Computed values

At the PBEsol level, N-site O (O_N) in Mn₂Co₂N (manganese cobalt nitride) in Cmmm, #65 (1/5 substitution) shows an electronic DOS in a window of about ±0.4 eV centered on the Fermi energy of 0.813 states/eV per atom, a spin polarization P close to the Fermi level of 19.64 %, a net spin magnetic moment per cell of 34.51 μ_B and a maximum atom-resolved spin moment of 2.291 μ_B.
At the LDA level, the (112̄0) surface plane of In₂NP in R3m, #160 (5.7 Å thick) shows a calculated VBM–CBM gap of 0.38 eV.
At the PBEsol level, Al₂As₂GaP in P3m1, #156 shows a calculated lowest direct bandgap of 1.332 eV.
According to HSE06@PBE, the (100) surface plane of CdZn₂Te₃ (cadmium zinc telluride) in I4̄m2, #119 (4.4 Å thick) has a calculated lowest direct bandgap of 2.861 eV.
At the PBE level, rutile IrO₂ (remark: doubtful: it includes the strain energy of another functional's geometry) shows a ΔEf of -0.80 eV per atom. Measurements on it find a formation enthalpy of -250 kJ/mol.
At the r2SCAN level, the (11-20) surface of Mg2SSe in R3m (18.2 Å film) (remark: doubtful: it includes the strain energy of another functional's geometry) shows a γ_surf of 0.59 J/m^2.
At the PBEsol level, a neutral Rh-on-Pt antisite in RhPt in R-3m (32-atom cell, Rh-rich) shows an energy of formation of -0.07 eV.
According to rVV10, YSc in P-6m2 (under -2.4% of biaxial strain in the (0001) plane) has an electronic DOS in a window of about ±0.4 eV centered on the Fermi energy of 1.694 states/eV per atom.
At the PBEsol level, the (110) surface plane of MnTe (manganese telluride) in Fm3̄m, #225 (7.9 Å thick) (remark: not the ground state) shows an average nearest-neighbour interatomic distance of 2.721 Å, a slab thickness d between the centres of the outermost atoms of 6.348 Å and a closest atom–atom distance of 2.702 Å.
According to PBE+D3(BJ), Al₄As₃B₄N₄Sb in P6̄m2, #187 has an electron effective mass of 0.22 m₀.
At the PET-OMat-S (machine-learned potential) level, Mo-site Ti (Ti_Mo) in C11b Ge₂Mo (1/9 substitution) shows a substitutional energy of -0.68 eV.
At the PBEsol level, CCsNS in Pnma, #62 shows a unit cell dimension a of 7.943 Å, a cell length b of 6.243 Å, a unit-cell edge length c of 8.262 Å, a density ρ of 3.096 g cm⁻³, an average nearest-neighbour interatomic distance of 1.785 Å and a closest atom–atom distance of 1.192 Å. Experiment gives it a = 7.978, b = 6.332, c = 8.332 Å (diffraction, on the paper's own axes) and a density of 2.98 g/cm³ (orthorhombic).
According to PBE, the (110) surface plane of Heusler AlMn₂V in Fm3̄m, #225 (4.1 Å thick) (remark: doubtful: it includes the strain energy of another functional's geometry) has a γ_surf of 2.29 J/m^2.
According to PBE, ordered Ge₀.₅Si₀.₅O₂ in C222₁, #20 has a volume of 15.3 Å3/atom.
At the PBE+D4 level, Al4Se3S in R3m shows a calculated max. energy gap near EF of 1.198 eV and a calculated ε(lowest unoccupied) − ε(highest occupied) of 1.198 eV.
According to revPBE, the (11-20) surface of CaCN2 in R-3m (5.6 Å film) has an E_vac − E_VBM of 3.91 eV.
According to MACE-MPA-0 (machine-learned potential), CrKS₇Sb₂ in C2, #5 has a VRH shear modulus G of 5.51 GPa, an E_Hill of 14.30 GPa, a highest zone-center phonon frequency of the computed cell of 372.8 cm^-1, a Hill-averaged Poisson ratio of 0.299, a speed of sound (longitudinal, polycrystalline) of 2.639 km/s and an aggregate shear-wave velocity VS of 1.414 km/s.
At the HSE06@PBE level, the (112̄0) surface plane of wurtzite TeZn in P6₃mc, #186 (6.5 Å thick) shows a calculated VBM–CBM gap of 2.77 eV. In the lab, TeZn (P63mc) shows an optical gap of 3.13 eV (nanostructure, 1.5 nm, (11-20) face, UV-Vis absorption).
According to rVV10, the (0001) surface plane of TiC (titanium carbide) in P6₃/mmc, #194 (8.6 Å thick) has a calculated lowest direct bandgap of 0.438 eV.
According to PBEsol, Al-site Co (Co_Al) in Sc₂In₂AlN₅ (scandium indium aluminum nitride) in R3m, #160 (1/4 substitution) has a unit cell dimension a of 3.157 Å, a unit-cell edge length c of 38.37 Å, a ⟨d⟩ from the doped site to its 6 NNs of 2.116 Å and an atomic volume change ΔΩ/Ω0 of -0.722 %.
According to r2SCAN, a neutral P vacancy (8-fold site) in Cu4TiP2As2 in P4/mmm (36-atom cell, from the pure elements) (remark: doubtful: it includes the strain energy of another functional's geometry) has an energy of formation of 0.03 eV.
According to PBE, the (001) surface plane of Sc₂InN₃ (scandium indium nitride) in Immm, #71 (14.5 Å thick) has an average nearest-neighbour interatomic distance of 2.189 Å, a slab thickness d between the centres of the outermost atoms of 12.98 Å and a closest atom–atom distance of 2.130 Å.
According to PBE, the (112̄0) surface plane of ordered Cd₀.₂₅Zn₀.₇₅S in P3m1, #156 (3.9 Å thick) has an average nearest-neighbour interatomic distance of 2.291 Å, a slab thickness d between the centres of the outermost atoms of 2.649 Å and a closest atom–atom distance of 2.261 Å.
According to PBE, the (101̄0) surface plane of Ta₂VC₃ (tantalum vanadium carbide) in P3̄m1, #164 (8.1 Å thick) has an average nearest-neighbour interatomic distance of 2.040 Å, a slab thickness d between the centres of the outermost atoms of 6.793 Å and a closest atom–atom distance of 1.944 Å.
At the PBE level, a neutral vacancy on the C sublattice (V_C) in tetragonal C₂La in I4/mmm, #139 (supercell of 24 atoms, under lanthanum-rich conditions) shows an energy of formation of 0.89 eV.
According to rSCAN, N-site C (C_N) (site 3 of 3) in Al₄N₃P in P3m1, #156 (dopant: C, 8.33%) has an electronic DOS in a window of about ±0.4 eV centered on the Fermi energy of 0.047 states/eV per atom.
According to PBEsol, intermetallic Ta₂Mo in Fmmm, #69 has a calculated VBM–CBM gap of 0.00 eV.
At the r2SCAN level, Sc-site Pb (Pb_Sc) (site 1 of 2) in Sc₂GaAlO₆ (scandium gallium aluminum oxide) in R3, #146 (1/8 substitution) (remark: doubtful: it includes the strain energy of another functional's geometry) shows a substitutional energy of 8.00 eV.
According to PBEsol, Al-site Ge (Ge_Al) in ordered In₀.₅Al₀.₅Sb in P3m1, #156 (-1% biaxial strain in the (0001) plane, 1/9 doping) (remark: doubtful) has a net spin magnetic moment per cell of 0.382 μ_B and a maximum atom-resolved spin moment of 0.039 μ_B.
At the PBEsol level, Ga-site Cd (Cd_Ga) in ordered Al₁.₅Ga₀.₅O₃ in R3, #146 (1/4 substitution) shows a substitutional energy of 4.56 eV.
At the PBE level, FHfN in F4̄3m, #216 shows a calculated max. energy gap near EF of 3.924 eV and a calculated ε(lowest unoccupied) − ε(highest occupied) of 3.924 eV.
According to PBE+D3, an atomically thin sheet of ordered In₀.₅Ga₀.₅Se in P6₃mc, #186 (1L) (remark: doubtful: it includes the strain energy of another functional's geometry) has a ΔEf of -0.48 eV per atom.